Simulation summary

Compound; Symmetry; experiment; Functional; Remark; Result
HoTiSi; P4/nmm, #129; ordered moment = 9.4 μB (for Ho, 2 K, neutron powder diffraction); DFT (r2SCAN); 4f moments left out; "maximum atomic magnetic moment μ_max 0.68 μB; μ_0M_s 0.09 T; absolute spin polarisation at the Fermi level 29 %; energy change from FM to the most stable non-FM ordering 7 meV per magnetic atom"
Sc2MgHg; Fm-3m, #225; -; r2SCAN+rVV10; the magnetic order is undecided; "maximum atomic magnetic moment μ_max 0.19 μB; μ_0M_s 0.00 T; absolute spin polarisation at the Fermi level 0.00 %; energy change from FM to the most stable non-FM ordering -2 meV per magnetic atom"
Ba5Sb3O; I4/mcm; -; r2SCAN+rVV10; -; "maximum atomic magnetic moment μ_max 0.23 μB; μ_0M_s 0.00 T; energy change from FM to the most stable non-FM ordering -6 meV per magnetic atom"
CaZnFe2Ti4O12; Immm, #71; -; r2SCAN+U; the magnetic order is undecided; "maximum atomic magnetic moment μ_max 3.42 μB; μ_0M_s 0.45 T; energy change from FM to the most stable non-FM ordering 0.0 meV per magnetic atom"
Rb3MnO3; P2_1/c, #14; -; DFT (r2SCAN); -; "maximum atomic magnetic moment μ_max 2.98 μB; μ_0M_s 0.00 T; energy change from FM to the most stable non-FM ordering -48 meV per magnetic atom"
La3TiO; Pm-3m, #221; -; r2SCAN+rVV10; -; "maximum atomic magnetic moment μ_max 1.92 μB; μ_0M_s 0.00 T; absolute spin polarisation at the Fermi level 0.00 %; energy change from FM to the most stable non-FM ordering -127 meV per magnetic atom"
La2YC; P-3m1, #164; -; DFT (r2SCAN); -; "maximum atomic magnetic moment μ_max 0.65 μB; μ_0M_s 0.00 T; absolute spin polarisation at the Fermi level 0.00 %; energy change from FM to the most stable non-FM ordering -14 meV per magnetic atom"
Hf4Fe2In5; Pbam, #55; -; DFT (r2SCAN); -; "maximum atomic magnetic moment μ_max 1.62 μB; μ_0M_s 0.00 T; absolute spin polarisation at the Fermi level 0.00 %; energy change from FM to the most stable non-FM ordering -11 meV per magnetic atom"
FeB; Cmcm, #63; "FeB (FeB type, Pnma): saturation moment per atom = 0.56 μB (bulk magnetic measurements); FeB (Pnma): ordered moment = 1.1 μB (for Fe, 4 K, magnetisation)"; r2SCAN+rVV10; -; "maximum atomic magnetic moment μ_max 1.98 μB; μ_0M_s 1.39 T; absolute spin polarisation at the Fermi level 47 %; energy change from FM to the most stable non-FM ordering 40 meV per magnetic atom"
MgMnZr2O6; R3; -; DFT (r2SCAN); -; "maximum atomic magnetic moment μ_max 4.10 μB; μ_0M_s 0.00 T; energy change from FM to the most stable non-FM ordering -5 meV per magnetic atom"
MnTa3Se8; Imm2, #44; -; r2SCAN+rVV10; -; "maximum atomic magnetic moment μ_max 2.94 μB; μ_0M_s 0.06 T; absolute spin polarisation at the Fermi level 20 %; energy change from FM to the most stable non-FM ordering -25 meV per magnetic atom"
NiIr3; I4/mmm, #139; -; r2SCAN+rVV10; -; "maximum atomic magnetic moment μ_max 0.72 μB; μ_0M_s 0.27 T; absolute spin polarisation at the Fermi level 16 %; energy change from FM to the most stable non-FM ordering 15 meV per magnetic atom"